At the HSE06 level, the tetragonal intermetallic Sc<sub>5</sub>SnBi<sub>4</sub>(110) surface (I4/m, #87) (13.2 Å thick layer) shows a work function of 4.55 eV. According to SevenNet-0 (machine-learned potential), tetragonal intermetallic ScNi<sub>2</sub>Al<sub>2</sub> (P4/nmm, #129) has a lowest optical phonon frequency at Γ (imaginary shown as negative) of 60.20 cm⁻¹. According to HSE06, orthorhombic intermetallic TaWMo<sub>2</sub> (Immm, #71) has a DOS near E<sub>F</sub> (about ±0.2 eV) of 0.334 states/eV per atom and a mean magnitude of the group velocity on the Fermi surface of 8.724 10⁵ m/s. According to HSE06, La2AgGa2 (C2/m) has a DOS near E<sub>F</sub> (about ±0.4 eV) of 0.601 states/eV per atom. At the r²SCAN level, Ir<sub>Co</sub> in rhombohedral calcium scandium cobalt oxide Ca<sub>3</sub>ScCoO<sub>6</sub> (R-3c, #167) (site fraction 1/4) shows a length of lattice vector a of 9.173 Å, a lattice parameter c of 10.59 Å, a mean dopant-site bond length (CN = 6) of 2.049 Å and a lattice volume change on a per-atom basis of 1.625 %. At the PBEsol level, the monoclinic Bi<sub>3</sub>Te<sub>2</sub>Se<sub>2</sub>(110) surface (C2/m, #12) (8.3 Å thick layer) shows a conduction band minimum below the vacuum level of 4.04 eV. At the r2SCAN+SOC level, v<sub>V</sub><sup>×</sup> (site 1 of 4) in cubic intermetallic V<sub>15</sub>Rh (Pm-3m, #221) (32 atoms per supercell) shows a DOS near E<sub>F</sub> (about ±0.4 eV) of 1.257 states/eV per atom. According to r²SCAN, orthorhombic cobalt boride Co<sub>3</sub>B (Pnma, #62) has a DOS near E<sub>F</sub> (about ±0.4 eV) of 0.817 states/eV per atom, a DOS spin polarization near E<sub>F</sub> of -64.21 % and a max. atomic spin moment m<sub>s</sub> of 1.546 μ_B. Experiment gives it an ordered moment of 1.116 μB (for Co, saturation magnetization). At the r2SCAN+rVV10 level, monoclinic intermetallic Ni<sub>3</sub>Cu<sub>4</sub> (C2/m, #12) shows a DOS near E<sub>F</sub> (about ±0.2 eV) of 0.738 states/eV per atom, a DOS spin polarization near E<sub>F</sub> of -49.53 % and a max. atomic spin moment m<sub>s</sub> of 0.509 μ_B. At the MS0 level, cubic titanium zinc nitride Ti<sub>3</sub>Zn<sub>2</sub>N (P4<sub>1</sub>32, #213) shows a DOS near E<sub>F</sub> (about ±0.4 eV) of 0.878 states/eV per atom. At the HSE06 level, S substituting for O (site 1 of 3) in LaScGeO5 (C2/c) (5% S) shows a calculated maximum gap around the Fermi energy of 3.881 eV and a calculated energy gap between occupied and unoccupied states of 3.881 eV. According to PBEsol, neutral interstitial S in triclinic Pb6SSeTe4 (P1) (36 atoms/cell) has a displacement d<sub>max</sub> of the most displaced host atom of 0.982 Å. At the r²SCAN level, a (100) film of Ca6GaAl (about 13 Å thick ({110} on the underlying tetragonal axes), with Zn for the outermost Al) shows a work function of 2.88 eV. At the TM level, tetragonal intermetallic TiPt<sub>2</sub>Cu (I4/mmm, #139) (remark: doubtful: it includes the strain energy of another functional's geometry) shows an E<sub>f</sub> of -0.74 eV per atom. According to sX-LDA, Zn2CdHgAs8 (C222) (remark: doubtful: it includes the strain energy of another functional's geometry) has an enthalpy of mixing ΔH<sub>mix</sub> from the F222 end members ZnCdAs<sub>4</sub> and ZnHgAs<sub>4</sub> of -0.077 meV/atom. According to HISS, trigonal BaMgAsH (P3m1, #156) has a calculated bandgap energy of 2.77 eV. According to PBEsol, rhombohedral intermetallic CoPdNi<sub>5</sub> (R3m, #160) has an average volume per atom of 11.1 Å3/atom. At the r²SCAN level, the tetragonal niobium tungsten silicide Nb<sub>2</sub>WSi<sub>2</sub>(100) surface (P4/mbm, #127) (13.1 Å thick layer) shows a work function of 4.44 eV. According to PET-MAD-S 1.6 (machine-learned potential), tetragonal ruthenium zinc silicide Ru<sub>3</sub>ZnSi<sub>2</sub> (P4/mmm, #123) (remark: without LO-TO splitting) has an ω<sub>max</sub>(Γ) of 394 cm⁻¹. According to SOGGA11, tetragonal intermetallic Mg<sub>4</sub>Pd<sub>3</sub>In (P4/mmm, #123) (remark: doubtful: it includes the strain energy of another functional's geometry) has an E<sub>f</sub> of -0.54 eV per atom. According to TASK, an atomically thin sheet of AsSeCl has a conduction band minimum below the vacuum level of 4.13 eV. At the r²SCAN level, a neutral C interstitial in Sc5CSe4 (I4/m) (30-atom cell) shows a displacement d<sub>max</sub> of the most displaced host atom of 0.676 Å. According to HSE06, Au2AgAl (P4/mmm) has a calculated bandgap energy of 0.00 eV. According to HSE06, the monoclinic AgInSeTe(010) surface (Cc, #9) (8.8 Å thick layer) has an IP of 5.89 eV. According to MACE-MPA-0 (machine-learned potential), Se substituting for O in RuO2 (P42/mnm) (1 in 16) has a substitutional energy of 3.04 eV. At the PBEsol+D3 level, the (100) surface of CsO2Cl (Cmcm) (12.9 Å film) (remark: doubtful: it includes the strain energy of another functional's geometry) shows a specific surface energy of 0.37 J/m². At the PET-OMat-S (machine-learned potential) level, the (010) surface of ZrGa2 (Cmmm) (6.4 Å film) shows a specific surface energy of 1.18 J/m². At the r²SCAN level, Re<sub>Al</sub> (site 2 of 2) in D022 VAl<sub>3</sub> (I4/mmm, #139) (site fraction 1/27) shows a DOS near E<sub>F</sub> (about ±0.4 eV) of 0.411 states/eV per atom. According to r2SCAN+rVV10, Ti<sub>Sr</sub> in orthorhombic strontium copper oxide SrCu<sub>2</sub>O<sub>3</sub> (Cmmm, #65) (site fraction 1/6) (remark: doubtful: it includes the strain energy of another functional's geometry) has a substitutional energy of -0.29 eV. At the PET-OMat-S+D3(BJ) (machine-learned potential) level, the orthorhombic IrAsTe(100) surface (Pmn2<sub>1</sub>, #31) (9.8 Å thick layer) shows a specific surface energy of 1.66 J/m². According to r²SCAN, Li<sub>Ru</sub> in orthorhombic ruthenium nitride RuN<sub>2</sub> (Pnnm, #58) (site fraction 1/8) has a substitutional energy of -0.79 eV. At the optB86b-vdW level, the L12-ordered CoPt<sub>3</sub>(111) surface (6.6 Å thick layer) shows a total magnetic moment per atom of 0.77 μB/atom.